At the PBEsol level, Al6Cu2Ru (space group P-3m1) shows a calculated band-gap energy of 0.00 eV. At the optB88-vdW level, GaIn2S2Se2 (space group P3m1) (8 GPa) shows a calculated band-gap energy of 0.00 eV. According to PBE, Co3NiSi8 (space group Cmmm) has a calculated band-gap energy of 0.00 eV. At the HSE06@PBE level, CsO (space group Immm) shows a calculated band-gap energy of 3.23 eV. According to PBE0@PBE, I6PbSn (space group R3) has a calculated band-gap energy of 1.82 eV. At the HSE06@PBE level, an ultrathin sheet of GaSe (in-plane uniaxial ε = +1.5%, ⊥ shortest lattice translation) shows a calculated band-gap energy of 2.43 eV. According to PBEsol, Co6Nb3PtW3 (space group Cm) has a calculated band-gap energy of 0.00 eV. According to rev-vdW-DF2, P-Cu2S4W (under biaxial strain of -1.5% in the (001) plane) has a calculated band-gap energy of 1.26 eV. In experiments on Cu2S4W (I-42m), the optical gap is 2.1 eV (roughly, at an unstated temperature, by diffuse reflectance, on a powder). According to PBE, GeSi9W5 (space group Fmm2) (under biaxial strain of -3% in the (001) plane) has a calculated band-gap energy of 0.00 eV. At the PBEsol level, Ge3Sn (space group Cm) (shear strain of +3% between the [001] and [100] directions) shows a calculated band-gap energy of 0.00 eV. According to HSE06@PBE, Ca2AsCl (space group P3m1) (+1.5% biaxial strain in the (0001) plane) has a calculated band-gap energy of 2.43 eV. According to HSEsol, LuO4Ta (space group P-4m2) has a calculated band-gap energy of 3.72 eV. According to HSE06@PBE, AlNbO4 (space group P-4m2) has a calculated band-gap energy of 4.33 eV. According to optB88-vdW, InGaZnO4 (space group R3m) (-1.5% uniaxial strain along [0001]) has a calculated band-gap energy of 1.46 eV. In experiments on unstrained InGaZnO4 (R-3m), the band gap is 3.27 eV (powder, optical gap). At the RPBE level, O3Sc2 (space group R3m) shows a calculated band-gap energy of 3.08 eV. In experiments on O3Sc2 (Ia-3), the band gap is 6.0 eV (approximate). At the HSE06 level, AsIn2P (space group P-4m2) shows a calculated band-gap energy of 0.97 eV. According to HSE06@PBE, HfLi2O3 (space group C2/m) has a calculated band-gap energy of 5.95 eV. According to GW (G0W0 from PBE), Ga5AlP6 (space group Cm) (+2% biaxial strain in the (001) plane) has a calculated band-gap energy of 1.98 eV. According to PBE+D3, sellaite (F2Mg) (under biaxial strain of -0.8% in the (001) plane) has a calculated band-gap energy of 6.93 eV. In the lab, unstrained F2Mg (P42/mnm) shows a band gap of 12.2 eV. According to HSEsol, an ultrathin sheet of CdF2 (+3.2% uniaxial strain along the shortest lattice vector) has a calculated band-gap energy of 5.76 eV. At the HSE06 level, an ultrathin sheet of BiGeSbTe4 (+1.2% in-plane biaxial strain) shows a calculated band-gap energy of 0.51 eV. According to HSE06@PBE, SSe3Sn2 (space group P-3m1) (0.5 GPa) has a calculated band-gap energy of 1.28 eV. According to r2SCAN, GaB2N2P (space group P3m1) (on the lattice of AlB2N2P) has a calculated band-gap energy of 0.86 eV. At the PBEsol level, CuN2RbTi (space group P-4m2) (under biaxial strain of -0.8% in the (110) plane) shows a calculated band-gap energy of 0.87 eV.